With DFT (PBE), we obtain for InZr2F9 (indium zirconium fluoride) (space group P-3m1, no. 164) a formation energy of -3.38 eV/atom.
With r2SCAN meta-GGA, we obtain for PaUTi (space group P-6m2) a volume of 19.9 Å³/atom.
With r2SCAN meta-GGA, we obtain for NiLa2O3F2 (space group Cccm, no. 66) a largest atomic moment of 1.60 μB, a magnetisation of 0.00 T and a lead of parallel spins over the best other order of -127 meV per magnetic atom.
With r²SCANh, we obtain for orthorhombic MnLiO2 a volume of 9.1 Å³/atom. In the lab, it shows a volume of 9.23 Å³/atom (diffraction).
With r2SCAN meta-GGA, we obtain for intermetallic TiVMn3 (space group P4/nmm, no. 129) a volume of 14.1 Å³/atom.
Calculations on Fe2VO5 (iron vanadium oxide) (space group P-1, no. 2) with r2SCAN meta-GGA yield a formation energy of -1.97 eV/atom.
With a fit to the RPA's screening (on r²SCAN's bands), we obtain for Cs2K3AgAs2 (cesium potassium silver arsenide) (space group R3m, no. 160) an inverse range of the screening of 1.11 Å⁻¹.
With r²SCAN+U, we obtain for Rb4Fe3F13 (space group P2/m) a magnetic moment of 0.00 μB/atom.
Calculations on CeB2C (space group R-3m, no. 166) with r2SCAN meta-GGA yield a volume of 11.9 Å³/atom. As measured, it has a volume of 11.85 Å³/atom (diffraction).
With r2SCAN meta-GGA, we obtain for RbTaB2O6 (space group R-3, no. 148) a theoretical band gap of 3.44 eV.
Calculations on NaLaEuF6 (sodium lanthanum europium fluoride) (space group P3, no. 143) with r²SCAN+U, with Eu²⁺ and U = 5 eV yield a position of the lowest empty 4f level by r2SCAN+U of 15.6 eV and a position of the highest filled 4f level by r2SCAN+U of 4.7 eV.
Calculations on CoO(OH) (space group P212121) (metal: Li, role: cathode) with r2SCAN meta-GGA yield a mean voltage with Li down to 1.5 V of 1.97 V, a capacity for Li down to 1.5 V of 875 mAh/g and a change of volume with Li down to 1.5 V of 126 %.
Calculations on Ni3Ru2Os2O12 (nickel ruthenium osmium oxide) (space group C2/m, no. 12) with DFT (PBE) yield a formation energy of -0.90 eV/atom.
With r²SCANh, we obtain for chalcopyrite CaGeN2 a formation energy of -0.80 eV/atom.
Calculations on YBiBr6 (yttrium bismuth bromide) (space group R3, no. 146) with DFT (PBE) yield a volume of 42.4 Å³/atom.
Calculations on Cu4YO8Cl (space group I4/mmm, no. 139) with r2SCAN meta-GGA yield a volume of 13.4 Å³/atom.